Calculated properties

* ScMnFe2Co2 (Imm2): r²SCAN V/N 13.4 Å3/atom
* trigonal AgSe2Y (P3m1): PET-MAD-S 1.6+D3(BJ) (machine-learned potential) polycrystalline shear modulus in the Voigt-Reuss-Hill approximation 13.05 GPa, polycrystalline Young's modulus (Hill) 36.39 GPa, elastic modulus C11 90.74 GPa, elastic modulus C12 41.78 GPa, elastic modulus C13 41.95 GPa, elastic modulus C33 82.43 GPa
* C15 Cr2Ti, [001], [110] shear strain component = +1.12%: GGA-PBEsol lowest q = 0 optical phonon frequency ν_opt (minus sign if imaginary) 234.5 1/cm
* pyrite IrO2: DFT-LDA V/N 9.4 Å3/atom [experimental value: IrO2 (P42/mnm): volume = 10.68 Å³/atom (diffraction)]
* CoAu5 (Cmmm): vdW-DF2 (remark: not the ground state) V/N 19.4 Å3/atom
* rhombohedral Al5As4Bi3In2 (R3m), uniaxial [1-100] strain of +1.6%, laterally clamped: HISS calculated band gap 0.00 eV
* ottemannite S3Sn2, under biaxial strain of -0.5% in the (001) plane: DD-RSH-CAM+SOC calculated band gap 1.33 eV [experimental value: unstrained S3Sn2 (Pnma): band gap = 1.1 eV (single crystal, 300 K, indirect, XPS and IPES)]
* orthorhombic CdCu2S2Se2Zr (Fmm2): MS-PBEl (remark: doubtful: it includes the strain energy of another functional's geometry) ΔEf -0.63 eV atom⁻¹
* rhombohedral Mo3Nb2 (R-3m), P = 4 GPa: r²SCAN V/N 16.2 Å3/atom
* tetragonal Cd4S5Sn (I4/mmm), P = 0.5 GPa: GGA-PBEsol calculated band gap 0.00 eV
* Zr4PdAu (I422), on the lattice of Zr4PdCu: PET-OMAD-S (machine-learned potential) lowest q = 0 optical phonon frequency ν_opt (minus sign if imaginary) 64.21 1/cm
* orthorhombic Al3As5B2 (Imm2), under biaxial strain of +3% in the (100) plane: HSE calculated direct gap Eg,dir 1.398 eV, strain energy Es 23.54 meV/atom, mean in-plane stress σ∥ (positive = tensile) 6.375 GPa
* rhombohedral Ag5FH4 (R-3m): PET-MAD-S 1.6 (machine-learned potential) (remark: without LO-TO splitting) maximum zone-center phonon frequency (no LO-TO splitting) 727 1/cm
* TlSbF4 (C2), -1% biaxial strain in the (001) plane: HISS (remark: without LO-TO splitting) maximum zone-center phonon frequency (no LO-TO splitting) 546 1/cm
* Mg2SiO4 (P-3m1): r2SCAN+D3(BJ)-ATM average high-frequency dielectric constant 2.711, long-wavelength refractive index n∞ averaged over polarisation directions 1.646, double refraction (ne − no) 0.025 [experimental value: Mg2SiO4 (forsterite): refractive index = 1.65 (approximate mean index); Mg2SiO4 (forsterite, Pnma): size of the birefringence = 0.035 (at 589 nm)]
* 4Hb-S2Ta (P63/mmc), under biaxial strain of +0.5% in the (0001) plane: rVV10 lowest q = 0 optical phonon frequency ν_opt (minus sign if imaginary) 18.81 1/cm
* trigonal CdI6Sr2 (P-31m): HSE06+BSE binding energy of the first direct exciton 0.626 eV, photon energy of the first optically allowed exciton resonance 2.897 eV, index of refraction n at a wavelength of 589 nm accounting for electron-hole attraction 2.172
* tetragonal LaO2 (I4/mmm), at the lattice parameters of LaN2: HSE calculated band gap 0.00 eV
* Zr4CN (Cmmm), -2% biaxial strain in the (010) plane: GGA-PBEsol lowest q = 0 optical phonon frequency ν_opt (minus sign if imaginary) 44.35 1/cm
* trigonal C2Zr3 (P-3m1): vdW-DF3-opt2 ΔEf -0.83 eV atom⁻¹
* LiHg2TlSe4 (I-42m): r²SCAN effective mass of electrons 0.06 m_0
* orthorhombic As3In5OS2 (Pmm2): r²SCAN ΔEf -0.62 eV atom⁻¹
* trigonal Ga2OTi6 (P-3m1): HISS (remark: doubtful: the cell is unstable against strain in DFT) polycrystalline shear modulus in the Voigt-Reuss-Hill approximation 88.97 GPa, polycrystalline Young's modulus (Hill) 224.5 GPa, elastic modulus C11 275.2 GPa, elastic modulus C12 124.4 GPa, elastic modulus C13 77.70 GPa, elastic modulus C33 302.9 GPa
* tetragonal CSi13 (I-4m2): GGA-PBEsol V/N 18.4 Å3/atom